DFT results

MnRhCd2 (Fm-3m)
functional: GGA-PBE
volume: 17.2 Å³/atom

rock-salt CsF (Fm-3m), +1.5% biaxial strain in the (001) plane
functional: PET-MAD-S 1.6 (machine-learned potential)
E(ε) − E(0): 2.022 meV/atom
⟨σ_∥⟩ (tension positive): 0.753 GPa

TaSTe (#160)
functional: r2SCAN+D3(BJ)
D(E) averaged from about 0.2 eV below to about 0.2 eV above E_F: 0.851 states/eV per atom
average v_F: 2.449 10⁵ m/s

Fe (#225), +0.8% equibiaxial strain in (001)
functional: GGA-PBE
remark: doubtful
D(E) averaged from about 0.2 eV below to about 0.2 eV above E_F: 1.759 states/eV per atom
average v_F: 3.486 10⁵ m/s
E(ε) − E(0): 1.883 meV/atom
⟨σ_∥⟩ (tension positive): 3.405 GPa

VSe2, 2D form, uniaxial strain of +1% parallel to the shortest primitive vector, no Poisson relaxation
functional: GGA-PBE
remark: not the ground state; doubtful
D(E) averaged from about 0.2 eV below to about 0.2 eV above E_F: 0.473 states/eV per atom
spin polarization around the Fermi energy: -13.01 %
maximum atom-resolved spin moment: 0.778 Bohr magnetons

TaNbO4 (#31)
functional: GGA-PBEsol
D(E) averaged from about 0.4 eV below to about 0.4 eV above E_F: 0.412 states/eV per atom

Sn2CGe (#160), ε_biax = +2.25% in the (0001) plane, all other strains zero
functional: GGA-PBE
remark: doubtful
average v_F: 4.293 10⁵ m/s

MoO3 (#221)
functional: LAK
volume: 13.8 Å³/atom
expt.: MoO3 (Pnma): volume = 12.69 Å³/atom (diffraction)

K3Fe2ZnF9 (P4/mmm)
functional: PBE+U
volume: 14.5 Å³/atom

AgAuO (#67)
functional: GGA-PBEsol
directionally averaged hole effective mass (harmonic mean): 0.266 m_e

In3GaO6 (#146)
functional: r2SCAN+rVV10
computed electronic band gap: 1.99 eV

CsAu3Se2 (P-3m1), -2.25% biaxial strain in the (10-10) plane
functional: r²SCAN
E(ε) − E(0): 1.412 meV/atom
⟨σ_∥⟩ (tension positive): -0.331 GPa

chalcopyrite CuAlSe2 (#122)
functional: GGA-PBE
density: 4.639 g/cm3
mean nearest-neighbour distance: 2.433 Å
a: 5.647 Å
c-axis lattice parameter: 11.15 Å
mean distance between the aluminum site and the 4 closest atoms: 2.430 Å
expt.: density = 4.7 g/cm³ (chalcopyrite), a = 5.604 Å

Cs2PbSnI6 (#83), -2.4% equibiaxial strain in (001)
functional: GGA-PBE
directionally averaged hole effective mass (harmonic mean): 0.111 m_e

TaSiAs (#129)
functional: GGA-PBE
D(E) averaged from about 0.2 eV below to about 0.2 eV above E_F: 0.249 states/eV per atom

In4Al2NSb5 (#156)
functional: GGA-PBEsol
D(E) averaged from about 0.4 eV below to about 0.4 eV above E_F: 0.140 states/eV per atom

TaNb3N4 (P-6m2), -0.8% uniaxial strain along [11-20]
functional: PET-MAD-S 1.6 (machine-learned potential)
E(ε) − E(0): 1.014 meV/atom
applied uniaxial stress (σ > 0 for tension): -3.647 GPa

marcasite-type FeP2 (Pnnm), +3% biaxial strain in the (001) plane
functional: HSE
computed electronic band gap: 1.75 eV
expt.: unstrained FeP2 (Pnnm): band gap = 0.37 eV

BiTeCl (#186)
functional: PBE0@PBE
computed electronic band gap: 2.35 eV
expt.: band gap = 0.7 eV (polar hexagonal layered, optical spectroscopy)

TmCr4Al8 (#139)
functional: GGA-PBE
formation energy: -0.21 eV atom⁻¹

Hf3InN4 (#221)
functional: r²SCAN
D(E) averaged from about 0.2 eV below to about 0.2 eV above E_F: 0.258 states/eV per atom
Voigt–Reuss–Hill shear modulus: 122.4 GPa
modulus of elasticity (Hill average): 313.4 GPa
second-order elastic constant C11: 472.1 GPa
second-order elastic constant C12: 120.8 GPa
second-order elastic constant C44: 95.79 GPa

KSrCO3F (#187), uniaxial strain ε = +3% along [0001]
functional: r²SCAN
lowest Γ-point phonon frequency excluding acoustic modes (imaginary reported as negative): 77.37 cm-1
average ε_∞: 2.229
long-wavelength refractive index n_∞ averaged over polarisation directions: 1.493
optical anisotropy Δn (n_e − n_o): -0.109
expt.: unstrained KSrCO3F (P-6m2): size of the birefringence = 0.1049 (at 1064 nm, refractive indices measured at five wavelengths)

Sn2S2SeTe (#156)
functional: PBE+D3(BJ)
formation energy: -0.34 eV atom⁻¹

Cu3AsSe4 (#121), P = 1.5 GPa
functional: r²SCAN
D(E) averaged from about 0.2 eV below to about 0.2 eV above E_F: 0.237 states/eV per atom

InBSb2 (#160), P = 2 GPa
functional: r²SCAN
volume: 23.8 Å³/atom

SnSi2O6 (#21), with the lattice vectors of TiSi2O6
functional: r²SCAN
computed minimum direct band gap: 3.840 eV

InP2N3 (#8)
functional: LAK
computed electronic band gap: 1.16 eV

Mo4Mn6Fe7C5 (Cm)
functional: GGA-PBE
a: 10.82 Å
b: 7.513 Å
c-axis lattice parameter: 6.525 Å
conventional unit cell angle β: 120.4 degrees

TiSnS4, 2D form, with the lattice vectors of ZrSnS4
functional: HSE
computed minimum direct band gap: 1.498 eV

L12 HfRh3, -1.2% equibiaxial strain in (001)
functional: AM05
computed electronic band gap: 0.00 eV
expt.: unstrained HfRh3 (Cu3Au type, Pm-3m): band gap = 0 eV (a metal, no gap)

rocksalt HfN (#225)
functional: r²SCAN
remark: without LO-TO splitting
highest optical phonon frequency at Γ: 496 cm-1

Ru2GeSi (#4), uniaxial strain ε = +3% along [100]
functional: GGA-PBEsol
volume: 13.6 Å³/atom